Computed values

We ran MACE-MPA-0 (machine-learned potential) on AlSiO3 in No. 162 and found that its cell volume per atom is 11.5 Å³/atom.

We ran MACE-MPA-0 (machine-learned potential) on MgNbOsGa in No. 216 and found that its cell volume per atom is 15.7 Å³/atom.

We ran PET-OMat-S (machine-learned potential) on FeCo4Ir7 in No. 10 and found that its cell volume per atom is 13.1 Å³/atom.

When BaAg2SnS2Se2 in No. 5 is calculated with PBEsol, the cell volume per atom is 25.7 Å³/atom.

When Ag2Zn4AlGaSe8 in No. 38 is calculated with PBEsol, the cell volume per atom is 23.3 Å³/atom.

We ran PET-OMat-S (machine-learned potential) on Ti8FeCo3In4 in No. 1 and found that its cell volume per atom is 16.9 Å³/atom.

We ran MACE-MPA-0 (machine-learned potential) on BaGa4O7 in No. 176 and found that its cell volume per atom is 13.3 Å³/atom.

When Ti2I5Br in No. 38 is calculated with rev-vdW-DF2, the cell volume per atom is 33.9 Å³/atom.

When Mg2RhAl3 in No. 194 is calculated with r2SCAN+SOC, the cell volume per atom is 16.7 Å³/atom.

We ran EAM (force field) on TiAgAl5 in No. 8 and found that its cell volume per atom is 16.9 Å³/atom.

We ran HISS on Zr6In4AlGa in No. 139 and found that its cell volume per atom is 20.8 Å³/atom.

When LiCu2TaSe4 in P-42m is calculated with HSE06, the cell volume per atom is 25.8 Å³/atom.

We ran r2SCAN on Hf2Au3 in No. 139 and found that its cell volume per atom is 18.8 Å³/atom.

When Cu2In2TeSeS2 in No. 1 is calculated with vdW-DF2, the cell volume per atom is 27.4 Å³/atom.

We ran r2SCAN on Cs2K2SnGeF12 in C2 and found that its cell volume per atom is 21.8 Å³/atom.

When Mo3Sb in No. 223 is calculated with SevenNet-0 (machine-learned potential), the cell volume per atom is 16.7 Å³/atom.

We ran MACE-MPA-0 (machine-learned potential) on TiMoVO6 in P42nm (remark: doubtful: it relaxed to a cell whose proportions differ from the given one's by over 8%) and found that its cell volume per atom is 11.1 Å³/atom.

We ran r2SCAN on ScAg2Zn in No. 63 and found that its cell volume per atom is 17.7 Å³/atom.

We ran MACE-MPA-0 (machine-learned potential) on Co4Sb4Te3S in P1 and found that its cell volume per atom is 20.2 Å³/atom.

We ran HSE06 on rhombohedral GaF3 and found that its cell volume per atom is 12.2 Å³/atom. Experimentally, GaF3 (R-3c) has a volume of 11.77 Å³/atom (293 K, diffraction).

When HfGeO4 in Cmmm is calculated with MACE-MPA-0 (machine-learned potential), the cell volume per atom is 11.2 Å³/atom. In experiments on HfGeO4 (I41/a), the volume is 10.34 Å³/atom (diffraction).

We ran r2SCAN+rVV10 on SrNi2Ga2 in No. 139 and found that its cell volume per atom is 17.9 Å³/atom.

When Ba3PdO4 in No. 139 is calculated with PBEsol, the cell volume per atom is 17.9 Å³/atom.

We ran PET-OMat-S (machine-learned potential) on Cu5Co3Ni6 in No. 8 and found that its cell volume per atom is 11.2 Å³/atom.

We ran PBEsol on Ga6Al4As5P3Sb2 in No. 5 and found that its cell volume per atom is 23.1 Å³/atom.

When TiIrSi in No. 62 is calculated with SevenNet-l3i5 (machine-learned potential), the cell volume per atom is 14.7 Å³/atom.

When Ag6Cu in No. 166 is calculated with PBEsol, the cell volume per atom is 16.0 Å³/atom.

When Ca4AgPd3Zn2 in No. 5 is calculated with HSE06, the cell volume per atom is 22.4 Å³/atom.

When Cu2MoSe4 in No. 111 is calculated with rev-vdW-DF2, the cell volume per atom is 23.6 Å³/atom.

We ran r2SCAN on IrPt3Ni3 in No. 148 and found that its cell volume per atom is 13.3 Å³/atom.

When BaLuAuTe3 in Cmcm is calculated with PBEsol, the cell volume per atom is 30.0 Å³/atom.

We ran r2SCAN+D3(BJ) on VSn2TaTe2Se6 in No. 6 and found that its cell volume per atom is 26.2 Å³/atom.